hybrid DFT (HSE06) run on Ac₂Ge₂O₇ (Fd-3m) finished: calculated direct band gap = 2.96 eV, calculated band gap in the presence of spin-orbit coupling = 2.55 eV
r²SCAN, from the optical spectrum run on monoclinic S₃Ta (P2₁/m) finished: free-carrier plasma frequency ωp = 2.06 eV
at 0 K, r²SCAN run on Ba₅F₁₉Nd₃ (R3m) finished: largest clamped electro-optic coefficient = 2.51 pm/V, clamped Pockels figure of merit n³r maximised over direction = 9.9 pm/V, maximum clamped EO figure of merit n³r/εr (εr in the field direction) = 0.69 pm/V
r²SCAN+rVV10 run on Cu₃In (P6₃/mmc) finished: modulus of rigidity = 39 GPa, modulus of elasticity in tension = 108 GPa
Boltzmann equation in r²SCAN, with Cu's mass set to 27 run on delafossite CuAlO2 (R-3m), temperature: 300, mass of: Cu, mass: 27.0 finished: share of κ_lat due to interband phonon tunnelling at room temperature (r2SCAN, Boltzmann equation, mass substitution on one element) = 0.30 %, four-phonon scattering fraction for heat-carrying modes at room temperature from the Boltzmann transport equation with r2SCAN and an altered atomic mass for one element = 8.2 %, phonon MFP at 50% κL accumulation at room temperature from the r2SCAN BTE with the atomic mass of one element modified = 61.2 nm, a-axis lattice thermal conductivity κ_lat at room temperature with mass substitution on one element (r2SCAN, phonon BTE) = 58.93 W m⁻¹ K⁻¹, r2SCAN lattice thermal conductivity κ_lat in the b direction at room temperature from the Boltzmann transport equation with one element's mass altered = 58.93 W m⁻¹ K⁻¹, κph ∥ c (300 K, phonon BTE, DFT-r2SCAN, modified mass for one element) = 83.93 W m⁻¹ K⁻¹
DFT (r2SCAN) run on frankdicksonite (BaF₂) finished: incompressibility = 61 GPa [experimental value: bulk modulus 55.52 GPa (fluorite, single crystal, 295 K, adiabatic, from single-crystal constants, ultrasonic pulse)]
DFT (r2SCAN) run on La₆O₁₂Te (R-3) finished: incompressibility = 129 GPa
DFT (r2SCAN) run on AlCo₃O₆ (R3), temperature: 300, grain: 20 finished: κph ∥ c (300 K, BTE, r2SCAN) = 66.86 W m⁻¹ K⁻¹
DFT (PBEsol) run on NZr (P6₃/mmc) finished: volume per atom = 11.8 Å³/atom [experimental value: NZr (Fm-3m): volume 11.99 Å³/atom (diffraction)]
DFT (r2SCAN) run on (211) Al₂CuRh surface (Fm-3m) finished: surface formation energy = 1.77 J m-2
r²SCAN+rVV10 run on GeLi₂Se₃ (Imm2) finished: E_form = -0.88 eV per atom
DFT (r2SCAN) run on Cr₆Ge₃SiV₆ (Pa-3) finished: maximum on-site magnetic moment = 0.87 μB, magnetic polarization J = 0.07 T, abs(P(EF)) = 7 %
hybrid DFT (HSE06) run on AlCuHg₂Te₄ (I-42m) finished: E_form = -0.39 eV per atom
r²SCAN+U run on ordered W₀.₅Mo₀.₅O₂ (I4₁md) finished: calculated direct band gap = 0.96 eV
r²SCAN+U run on MnF2 (Pnma) finished: modulus of rigidity = 36 GPa, modulus of elasticity in tension = 98 GPa [experimental value: MnF2 (rutile, P42/mnm): shear modulus 31.65 GPa (300 K, Hill average of single-crystal constants, pulse ultrasonic)]
DFT (r2SCAN) run on Al₂N₄SnZn (I-4) finished: magnetization M = 0.00 μB per atom
r²SCAN+rVV10, quasi-harmonic to first order run on MoS2 (P63/mmc) (remark: relaxed again to a volume 9% larger than its try's) finished: r2SCAN-calculated average linear thermal expansivity at room temperature = 7.4 ppm/K, average linear thermal expansion coefficient from 300 to 1000 K calculated with r2SCAN = 8.0 ppm/K, average Grüneisen parameter at room temperature (r2SCAN) = 0.45, thermal pressure coefficient αK_T at room temperature calculated with r²SCAN = 0.86 MPa/K, r2SCAN a-axis CTE at room temperature = 6.1 ppm/K, r2SCAN lattice thermal expansion coefficient (1/b)(db/dT) at room temperature = 6.1 ppm/K [experimental value: linear thermal expansion coefficient 5.84 10⁻⁶/K (hexagonal, polycrystal, 300 to 810 K, pellet, 95% dense), linear thermal expansion coefficient 1.9 10⁻⁶/K (hexagonal, in the basal plane, 300 to 1000 K)]
DFT (r2SCAN) run on In₂NaS₃ (P-3m1) finished: magnetization M = 0.00 μB per atom
DFT (r2SCAN) run on LaN₃SrTi (C2/c) finished: volume per atom = 16.6 Å³/atom
DFT (r2SCAN) run on CaTiWFeCoAs3 (P3m1) finished: calculated band gap Eg = 0.50 eV
r²SCAN with independent particles and HSE06's gap, where absorption reaches 1 per μm run on Ga₆S₄Se₄Te (Pmmn) (remark: by direct transitions alone, 0.44 eV above the indirect gap) finished: threshold energy hν for an absorption coefficient of 1 per micron = 1.84 eV
Boltzmann equation in r²SCAN run on AlHg₂RbTe₄ (P3₁21), temperature: 300 finished: mean κ_lat at room temperature obtained by solving the phonon Boltzmann equation with r2SCAN force constants = 0.32 W m⁻¹ K⁻¹, lattice contribution to the thermal conductivity along the least conducting axis at room temperature, calculated by solving the BTE with the r²SCAN functional = 0.20 W m⁻¹ K⁻¹, lattice thermal conductivity anisotropy ratio κ_max/κ_min at room temperature (BTE, r2SCAN) = 1.97, mean phonon Γ/ω (r2SCAN, 300 K) = 4.0 %, r2SCAN coherence fraction κC/(κP + κC) at room temperature = 30 %
DFT (PBEsol) run on Ca2Pt3In (R-3m) finished: E_form = -0.85 eV per atom
r²SCAN, from the Fermi surface run on CHf₂O (P4/mmm) finished: average plasma frequency = 7.13 eV
r²SCAN, without spin-orbit coupling run on chalcopyrite ZnGeP2 (I-42d) finished: electron band mass = 0.41 m₀
DFT (r2SCAN) run on BiO₆ScSr₂ (P2₁/c) finished: modulus of rigidity = 78 GPa, modulus of elasticity in tension = 197 GPa
r²SCAN+U run on La4Cu2O9 (Pbcn), (010) surface finished: surface formation energy = 0.97 J m-2
DFT (r2SCAN) run on CoSn-type FeSn finished: volume per atom = 18.4 Å³/atom [experimental value: volume 18.15 Å³/atom (diffraction)]
DFT (r2SCAN) run on BaLaS₆Sc₂Tl (Cc) finished: E_form = -2.08 eV per atom
derived from HSE06 and from r²SCAN's bands fitted to HSE06's (with spin-orbit coupling) run on PbS₃ (P2₁/m) finished: calculated band gap in the presence of spin-orbit coupling = 0.43 eV
r²SCAN+rVV10 run on AsHgO₂ (P2₁/c) finished: E_form = -0.94 eV per atom
DFT (r2SCAN) run on ErGa₆ (P4/nbm) finished: room-temperature resistivity = 25.3 μΩ cm